Calculated properties

1. Fe₂Al₃Si (space group Fd3̄m, #227), Co at the Si position, 1 in 4: r²SCAN (remark: doubtful) density of states N(E) averaged over approximately E_F ± 0.4 eV 0.548 states/eV per atom, spin polarization near the Fermi level -30.66 %, M_tot per cell 10.4 μ_B, largest local spin magnetic moment μ_spin 1.900 μ_B
2. MgCo₃O₆ (space group C2/m, #12), Ni at the Co position (site 1 of 2), 1 in 9: r2SCAN+rVV10 density of states N(E) averaged over approximately E_F ± 0.4 eV 0.472 states/eV per atom, spin polarization near the Fermi level -49.40 %, M_tot per cell 2 μ_B, largest local spin magnetic moment μ_spin 0.292 μ_B
3. Sc3Si (space group Pnma): HSEsol density of states N(E) averaged over approximately E_F ± 0.4 eV 0.780 states/eV per atom
4. Ni6GeTe2 (space group I4mm), Se substituting for Te (8-fold site), 1 in 8: EV93 density of states N(E) averaged over approximately E_F ± 0.4 eV 0.687 states/eV per atom
5. In₂SnGeTe₄ (space group P2/m, #10): r2SCAN+rVV10+SOC density of states N(E) averaged over approximately E_F ± 0.4 eV 0.380 states/eV per atom
6. K₃Ta₂PbO₉ (space group P3̄m1, #164), neutral K vacancy (site 1 of 2), 30-atom cell: r²SCAN density of states N(E) averaged over approximately E_F ± 0.4 eV 0.548 states/eV per atom
7. MgY₃Sc₃Se₈ (space group R3̄m, #166), neutral C interstitial, 30-atom cell: r²SCAN density of states N(E) averaged over approximately E_F ± 0.4 eV 0.290 states/eV per atom
8. MgCu3Zn9 (space group P-1), neutral Cu vacancy (next to 2 Cu and 8 Zn), 26-atom cell: HSEsol density of states N(E) averaged over approximately E_F ± 0.4 eV 0.211 states/eV per atom
9. Heusler Co2MnGa (space group Fm-3m), Zn substituting for Co, 1 in 16: r²SCAN density of states N(E) averaged over approximately E_F ± 0.4 eV 0.654 states/eV per atom, spin polarization near the Fermi level 6.66 %, M_tot per cell 37.34 μ_B, largest local spin magnetic moment μ_spin 3.153 μ_B
10. TaSiC2 (space group P1): PBEsol density of states N(E) averaged over approximately E_F ± 0.4 eV 0.326 states/eV per atom
11. Pd₁₄CuBi (space group Amm2, #38), neutral Cu-on-Pd antisite defect (site 6 of 7), 32-atom cell: HSE06 density of states N(E) averaged over approximately E_F ± 0.4 eV 0.891 states/eV per atom
12. MgAlB₄ (space group P6/mmm, #191), Sn at the Al position, 1 in 4: PBEsol density of states N(E) averaged over approximately E_F ± 0.4 eV 0.101 states/eV per atom
13. WC-type molybdenum phosphide, F at the P position, 5.56% F: PBEsol density of states N(E) averaged over approximately E_F ± 0.4 eV 0.476 states/eV per atom
14. Pt7Sb (space group Fm-3m): rev-vdW-DF2 density of states N(E) averaged over approximately E_F ± 0.4 eV 1.018 states/eV per atom
15. Ru₂CoNi₂Al₃ (space group R3m, #160), neutral Ru vacancy (8-fold site), 32-atom cell: N12 density of states N(E) averaged over approximately E_F ± 0.4 eV 0.796 states/eV per atom, spin polarization near the Fermi level -37.98 %, M_tot per cell 8.497 μ_B, largest local spin magnetic moment μ_spin 1.503 μ_B
16. IrRhIn₂ (space group Fm3̄m, #225): HSE06 density of states N(E) averaged over approximately E_F ± 0.4 eV 0.416 states/eV per atom
17. HfZr₂PtAuNiAl₃ (space group Imm2, #44): r²SCAN density of states N(E) averaged over approximately E_F ± 0.4 eV 0.500 states/eV per atom, E_mix (ref. HfZr₂Pt₂NiAl₃ and HfZr₂Au₂NiAl₃, both Amm2) 4.116 meV per atom
18. BaNi₂Si (space group P6₃/mmc, #194), neutral Ni vacancy, 32-atom cell: LDA density of states N(E) averaged over approximately E_F ± 0.4 eV 0.719 states/eV per atom
19. IrRhPt4Al8 (space group P2/m): HSEsol density of states N(E) averaged over approximately E_F ± 0.4 eV 0.114 states/eV per atom, E_mix (ref. RhPt₂Al₄ and IrPt₂Al₄, both R3̄m) 0.235 meV per atom
20. RhGa4Al (space group I4/mcm): r²SCAN density of states N(E) averaged over approximately E_F ± 0.4 eV 0.343 states/eV per atom, isotropic shear modulus μ (Hill approximation) 30.03 GPa, E_Hill 82.12 GPa, C11 152.7 GPa, C12 53.93 GPa, C13 82.03 GPa
21. Y₄InSnC₂ (space group P6̄m2, #187): PBEsol density of states N(E) averaged over approximately E_F ± 0.4 eV 0.582 states/eV per atom
22. Rh₄Co (space group I4/m, #87), neutral Co-on-Rh antisite defect, 30-atom cell: HSE06 density of states N(E) averaged over approximately E_F ± 0.4 eV 0.642 states/eV per atom, spin polarization near the Fermi level 4.90 %, M_tot per cell 23.93 μ_B, largest local spin magnetic moment μ_spin 2.484 μ_B
23. Zr₆SiSb₂ (space group P31m, #157), neutral Si-on-Sb antisite defect, 27-atom cell: r²SCAN (remark: doubtful: the average over energy may be far from the value at the Fermi level itself, and can even change the other way) density of states N(E) averaged over approximately E_F ± 0.4 eV 0.437 states/eV per atom
24. Mg4Rh2IrAu (space group C2/m): HSE06 density of states N(E) averaged over approximately E_F ± 0.4 eV 0.257 states/eV per atom
25. iron monoboride (space group Cmcm, #63): r²SCAN density of states N(E) averaged over approximately E_F ± 0.4 eV 0.477 states/eV per atom, spin polarization near the Fermi level -48.66 %, largest local spin magnetic moment μ_spin 2.050 μ_B; vs observed: FeB (Pnma): ordered moment 1.1 μB (for Fe, 4 K, magnetisation)
26. Zr₆NO (space group P3̄1c, #163), neutral N vacancy, 32-atom cell: HSE06 density of states N(E) averaged over approximately E_F ± 0.4 eV 0.438 states/eV per atom
27. 1T-vanadium disulfide, Al at the vanadium position, 11.1% Al: rVV10 density of states N(E) averaged over approximately E_F ± 0.4 eV 0.602 states/eV per atom, spin polarization near the Fermi level 25.99 %, M_tot per cell 5.421 μ_B, largest local spin magnetic moment μ_spin 0.696 μ_B
28. LaPdGeP (space group P4/nmm), neutral La vacancy, 32-atom cell: HSEsol density of states N(E) averaged over approximately E_F ± 0.4 eV 0.398 states/eV per atom
29. MnAu₂Al (space group P4/mmm, #123), Re at the Mn position, 1 in 8: r²SCAN (remark: not the ground state; doubtful) density of states N(E) averaged over approximately E_F ± 0.4 eV 0.396 states/eV per atom, spin polarization near the Fermi level -26.23 %, M_tot per cell 28.44 μ_B, largest local spin magnetic moment μ_spin 4.290 μ_B
30. Ca3Zn3Cd (space group Imm2): PBEsol density of states N(E) averaged over approximately E_F ± 0.4 eV 0.685 states/eV per atom, isotropic shear modulus μ (Hill approximation) 17.43 GPa, E_Hill 45.23 GPa, frequency of the highest optical mode at Γ in the computed cell 186.4 1/cm, E_mix (ref. Ca₃Zn₄ and Ca₃Cd₄, both Immm) 19.04 meV per atom, Poisson's ratio from the Hill-averaged bulk and shear moduli 0.297
31. Zr₂Pt₃NiSi₄ (space group P4̄m2, #115), neutral Pt vacancy (5-fold site), 40-atom cell: PBEsol density of states N(E) averaged over approximately E_F ± 0.4 eV 0.469 states/eV per atom
32. In₈N₅As₃ (space group P3m1, #156), neutral In vacancy (site 7 of 8), 48-atom cell: HSE06 (remark: doubtful) density of states N(E) averaged over approximately E_F ± 0.4 eV 0.098 states/eV per atom